Computed values

A (110) slab of Al₂MnV [F-43m] (t_film = 8.3 Å) was studied in LDA (remark: doubtful), where its maximum spin magnetic moment on a single atom equals 2.345 μB.

Within r2SCAN, hafnium replacing tantalum (Hf_Ta) (next to 12 Co, 3 Ta and 1 Ti) in Co₈NbTa₂Ti [Cm] (1 of 6 replaced) is found to have a substitutional energy of -0.39 eV.

A (111) slab of vanadium metal (V) [Im-3m] (t_film = 16.2 Å) was studied in LDA, where its near-Fermi-level density of states (DOS, window half-width ≈ 0.2 eV) equals 1.677 states/eV per atom.

Mg2HgZnSe4 [I-42m] was studied in PBEsol, where its B0 equals 52 GPa.

A (0001) slab of Sn₂AuPd₃Sb₆ [R-3] (t_film = 7.5 Å) was studied in PBEsol, where its near-Fermi-level density of states (DOS, window half-width ≈ 0.2 eV) equals 0.496 states/eV per atom.

Within PBEsol, the (100) surface of AgSbS2 [Pnma] (6.2 Å film) is found to have an E_vac − E_CBM of 5.04 eV.

Platinum replacing iridium (Pt_Ir) in half-Heusler IrTaGe (1 of 8 replaced) was studied in HSE06, where its calculated largest gap near EF equals 1.562 eV and its calculated energy of the lowest unoccupied state relative to the highest occupied state equals 0.000 eV. Measurements on undoped IrTaGe (cubic half-Heusler (LiAlSi-type), F-43m) find a band gap of 1.64 eV (ceramic, 300 K, UV-vis diffuse reflectance).

W substituting for Lu in zircon-type LuVO4 [I41/amd] (25% W) was studied in r2SCAN, where its lattice parameter a equals 6.914 Å, its cell length c equals 6.191 Å, its average distance from the impurity site to the 8 nearest atoms equals 2.115 Å and its relative change in mean atomic volume equals -3.262 %.